Calculated properties

At the DFT-r2SCAN level, N35 O5 Sc39 Sr1 [P4/m] shows a surface energy for the energetically favored orientation and termination of 1.60 J/m² and an electron work function for the energetically most favorable surface orientation and termination of 2.04 eV.
According to r2SCAN+rVV10, the (170) In3 Mg2 surface [Cmmm] has a workfunction of 3.96 eV.
At the DFT-r2SCAN level, Nb3 O8 Tl1 [Pmmn] shows a volume per atom of 16.0 Å³/atom.
According to DFT-r2SCAN, tetragonal Mn2B [I4/mcm] has a heat of formation of -0.27 eV/atom. As measured, Mn2B (I4/mcm) has a formation enthalpy of -91.6 kJ/mol (tetragonal, 298 K).
At the DFT-r2SCAN level, the (011) surface of Na7O2(PO4) [Pna21] (remark: may be polar) shows a surface energy σ of 0.53 J/m².
At the the study of adsorption in the RPA (on RPBE's orbitals and structures) level, the (11-20) surface of MgRh2Sn2 [P-3m1] (sites: 2) shows an E_top − E_other for CO (RPA, most favorable other site) of -0.41 eV.
According to DFT-r2SCAN, Cu1 In1 O3 [P63/mmc] has a density ρ of 6.66 g cm⁻³, a decomposition energy (negative if stable) of 58 meV atom⁻¹ and an electronic density of states at the Fermi level N(EF) of 0.30 per eV per atom.
At the DFT-HSE06 level, Zn2PI [I-42d] shows a heat of formation of -0.47 eV/atom.
At the HSE06+D3 level, HgAuTeI [Pmma] shows a calculated direct band gap of 1.24 eV, a calculated band gap with SOC of 1.16 eV, a density ρ of 8.66 g cm⁻³ and a decomposition energy (negative if stable) of 96 meV atom⁻¹.
According to DFT-HSE06, Br4 Cl6 Hg3 Ti5 [Cm] has a calculated energy gap of 1.14 eV.
At the DFT-r2SCAN level, the (100) Cu1 S2 surface [Pa-3] shows a workfunction of 5.31 eV.
According to r2SCAN+rVV10, Ba1 Hf1 Sb2 [R-3m] has a shear modulus of 31 GPa and a Young's modulus of 78 GPa.
At the r2SCAN+rVV10, against HSE06's band edges level, Na replacing Cd (NaCd) in ordered Cd0.6Zn0.4Te0.2Se0.8 [Imm2] shows a depth of the deepest CTL from the closest band edge of 0.50 eV, an acceptor CTL w.r.t. VBM of 0.50 eV, a classical capture barrier of 0.16 eV and an acceptor-related photoluminescence band maximum ħω_max of 0.45 eV.
At the DFT-HSE06 level, Li10Mg(PO4)4 [Pm] shows a calculated energy gap of 6.82 eV.
According to an estimate of Ce³⁺'s light (PBEsol ΔSCF and a learned potential's force constants), Ba1 Cs1 I3 [Pnma] has an estimated Ce³⁺ Stokes shift of 0.22 eV and a predicted full width at half maximum of each of the two Ce³⁺ emission sub-bands at room temperature of 178 meV.
According to the study of a defect (r2SCAN, along one configuration coordinate), Na replacing Sr (NaSr) in Sn1 Sr1 Te2 [Fd-3m] has a full width at half height of the defect luminescence band at room temperature of 0.31 eV and a Huang-Rhys factor of the defect of 26.6.